EuGe2-type CaSi₂; PET-OMAD-S (machine-learned potential); formation energy -0.41 eV atom⁻¹ [expt.: CaSi2 (C12, R-3m): formation enthalpy = -151 kJ/mol (298 K)]
tetragonal GeSi₄C₅ (I4̄m2), (001) in-plane biaxial strain of +2.4%; LDA; calculated minimum direct band gap 1.301 eV
GeS, ultrathin sheet; PBE (remark: doubtful: it relaxed to a cell whose proportions differ from the given one's by over 8%); directional harmonic mean hole mass ⟨1/m_h*⟩⁻¹ 0.373 m_0
cubic Hf₄Co₇Ge₆ (hafnium cobalt germanide) (Im3̄m), (110) in-plane biaxial strain of +0.75%; PBE (remark: doubtful); strain perpendicular to the (110) plane -0.461 %
monoclinic CaCr₂SiO₆ (C2); PBE+U; net spin moment 0.60 μB per atom
Al2PAs (P-4m2), -2.4% biaxial strain in the (001) plane; optB86b-vdW; volume per atom 21.4 Å^3/atom
CdCuO2 (R3m), +1% uniaxial strain along [0001], other dimensions held; optB86b-vdW; near-Fermi-level density of states (DOS, window half-width ≈ 0.2 eV) 0.796 states/eV per atom; average electron speed at the Fermi level 1.937 10⁵ m/s; maximum local spin moment 0.000 Bohr magnetons; energy relative to the unstrained structure 0.587 meV atom⁻¹; stress along the uniaxial loading direction (positive for tension) 1.736 GPa
cubic RbCdBr₃ (rubidium cadmium bromide) (Pm3̄m); PBEsol; formation energy -1.33 eV atom⁻¹ [expt.: RbCdBr3 (Pnma): formation enthalpy = -727 kJ/mol (by solution calorimetry)]